DFT results

formula  symmetry  functional  magnetic moment per atom [μ_B/atom]  observed
calcite-type VBO3  R-3c  r2SCAN+U+rVV10  0.4  net moment 0.362 μB/atom (from static magnetisation)